Calculated properties

trigonal Ni2Zn2Ge (P-3m1), (10-10)-oriented surface, d_slab = 6.8 Å
functional: DFT-PBEsol
E_surf: 1.82 J/m2

orthorhombic SrAuAg (Pnma), La on the Sr site (LaSr), 1/8 substitution
functional: DFT (r2SCAN)
energy of substitution: -0.05 eV

monoclinic Fe2Pd8Sb (C2/m), (100)-oriented surface, d_slab = 13.3 Å
functional: DFT-PBEsol
E_surf: 2.07 J/m2

In3BiSe (P21/m), (010) surface, 8.9 Å film
functional: DFT (LDA)
remark: doubtful: it includes the strain energy of another functional's geometry
E_surf: 0.40 J/m2

PrMn2Ge2 (I4/mmm)
functional: hybrid DFT (HSE06)
near-Fermi-level density of states (DOS, window half-width ≈ 0.2 eV): 0.321 states/eV per atom
spin polarization ratio near the Fermi energy: -28.75 %
maximum local spin moment: 3.721 μ_B
experiment: ordered moment 2.8 μB (for Mn, 2 K, neutron diffraction)

sillimanite (Al2SiO5), Cr on the Al site (CrAl) (6-fold site), 1/8 substitution
functional: PBEsol+SOC
cell spin magnetic moment: 2.998 μ_B
maximum local spin moment: 2.781 μ_B
magnitude of the largest atomic orbital magnetic moment: 0.036 μ_B

rhombohedral LaMnAl3 (R-3m)
functional: DFT (r2SCAN)
a-axis length: 6.517 Å
cell length c: 7.985 Å

LiLaPtSn (F-43m)
functional: ωB97X
calculated widest gap in the density of states around E_F: 4.046 eV
calculated electronic gap between occupied and empty levels: 4.046 eV

orthorhombic NbIr (Pmma), Mg on the Nb site (MgNb) (site 2 of 2), 1/12 substitution
functional: r2SCAN+SOC
remark: doubtful: it includes the strain energy of another functional's geometry
energy of substitution: 0.60 eV

TiMn2Al (Fm-3m), Sn substituting for Al, 1 in 8
functional: rMS-RPBEl
remark: doubtful: it includes the strain energy of another functional's geometry
energy of substitution: 0.63 eV

tetragonal Ti2Ge (I4/mcm), (101)-oriented surface, d_slab = 3.9 Å
functional: HISS
vacuum work function: 3.86 eV

rhombohedral Cs2K2ZnBi2 (R-3m)
functional: DFT (r2SCAN)
G_Hill: 5.72 GPa
Hill-averaged Young's modulus: 14.58 GPa
second-order elastic constant C11: 19.35 GPa
second-order elastic constant C12: 7.40 GPa
second-order elastic constant C13: 3.40 GPa
second-order elastic constant C33: 30.08 GPa